Simulation summary

[DFT (LDA)] (010) As5PSc6 surface [C2/m, No. 12], film 17.1 angstroms in thickness: theoretical band gap = 0.00 eV
[DFT-HSE06] Cs3I5Rb2, slab model of the (100) surface, ~8 Å thick ({211} of the parent cubic lattice), outermost Cs replaced by Na: ionization potential (IP) = 6.47 eV
[DFT-PBEsol] Al3Ca2Rh [P63/mmc, No. 194], neutral calcium vacancy defect (Vac_Ca), 36-atom cell, μ_i = μ_i(pure element): E_form = 2.29 eV
[PET-OMat-S (machine-learned potential)] (110) GaNi2Sc3 surface [P4/mmm, No. 123], film 11.2 angstroms in thickness: surface energy per unit area = 1.19 J/m2
[DFT-r2SCAN] HfIn2Nb3 [P1, No. 1] (remark: doubtful: the cell and its end members may not have kept one structure): mixing enthalpy with respect to Cmcm Nb2In and Cmcm Hf2In = 23.18 meV atom⁻¹
[TM] (110) Hf3Sb surface [I-4, No. 82], film 15.7 angstroms in thickness (remark: doubtful: it includes the strain energy of another functional's geometry): surface energy per unit area = 1.80 J/m2
[PET-OMat-S (machine-learned potential)] Au6Cu [P4/mmm, No. 123], neutral gold vacancy defect (Vac_Au) (8-fold site), in the copper-rich limit, using a cell of 28 atoms: E_form = 0.88 eV
[WC] Be2CdHgTe4 [I-4, No. 82]: m_e* = 0.14 m_e
[r2SCAN-L] L12 MnNi3 [Pm-3m, No. 221]: electronic density of states near the Fermi level (within about 0.4 eV) = 0.869 states/eV per atom, near-E_F spin polarization = 3.26 %, largest local spin magnetic moment μ_spin = 3.357 Bohr magnetons; vs expt.: ordered moment = 3.18 μB (powder, for Mn, ordered, W = 0.905, neutron diffraction)
[r2SCAN+D3(BJ)-ATM] YRh2Zn2 [P4/mbm]: atomic volume = 15.8 Å³ per atom
[DFT (LDA)] Ge2PS3Sc6 [P-1, No. 2], selenium substitutional on sulfur (Se_S) (site 1 of 2), 1 out of 9 (remark: doubtful: it includes the strain energy of another functional's geometry): ΔE_sub = 0.81 eV
[DFT-HSE06] CNNbTi [C2/m, No. 12], tungsten substitutional on titanium (W_Ti) (next to 5 C and 1 N), 1 out of 12 (remark: doubtful: it includes the strain energy of another functional's geometry): ΔE_sub = 2.76 eV
[DFT-PBEsol] SrCa3Cu4 [P3m1], (11-20) surface, 8.3 Å film: surface energy per unit area = 0.81 J/m2
[MS1] (001) Cu4Si2Y3 surface [C2/m, No. 12], film 7.7 angstroms in thickness (remark: doubtful: it includes the strain energy of another functional's geometry): surface energy per unit area = 1.18 J/m2
[DFT-r2SCAN] HfIr2Zn [Fm-3m], (110) surface, 11.0 Å film (remark: doubtful): electronic density of states near the Fermi level (within about 0.2 eV) = 0.468 states/eV per atom
[DFT-r2SCAN] (101) Ba8Mg surface [I4/mmm, No. 139], film 9.0 angstroms in thickness: surface energy per unit area = 0.37 J/m2
[DFT-r2SCAN] Cu9GeZn2 [P4/mmm, No. 123]: electronic density of states near the Fermi level (within about 0.4 eV) = 0.277 states/eV per atom
[DFT (LDA)] GaIn3N4 [P-4m2, No. 115], lead substitutional on gallium (Pb_Ga), 1 out of 8 (remark: doubtful: it includes the strain energy of another functional's geometry): ΔE_sub = 2.59 eV
[DFT-PBEsol] ScSiSm [I4/mmm, No. 139]: lattice constant a = 4.243 Å, cell parameter along the c axis = 15.68 Å, volumetric mass density = 5.256 g/cm³, ⟨d_NN⟩ = 2.938 Å, shortest nearest-neighbor distance = 2.843 Å; vs expt.: a = 4.255, c = 15.56 Å (diffraction)
[DFT-PBEsol] (0001) NiO3Sn surface [R-3, No. 148], film 9.2 angstroms in thickness: work function = 4.99 eV
[DFT-r2SCAN] AlGaHgS3Se [P1, No. 1]: m_e* = 0.21 m_e
[SevenNet-l3i5 (machine-learned potential)] EuHgS4Sn [Ama2, No. 40], neutral europium vacancy defect (Vac_Eu), 28-atom cell, μ_i = μ_i(pure element): E_form = 5.30 eV
[DFT-r2SCAN] CoGaSn [F-43m, No. 216], copper substitutional on gallium (Cu_Ga), 1 out of 8: electronic density of states near the Fermi level (within about 0.4 eV) = 0.666 states/eV per atom
[DFT-PBEsol] (100) Fe2Se2Tl surface [I4/mmm, No. 139], film 7.2 angstroms in thickness: magnetic moment = 1.14 μ_B/atom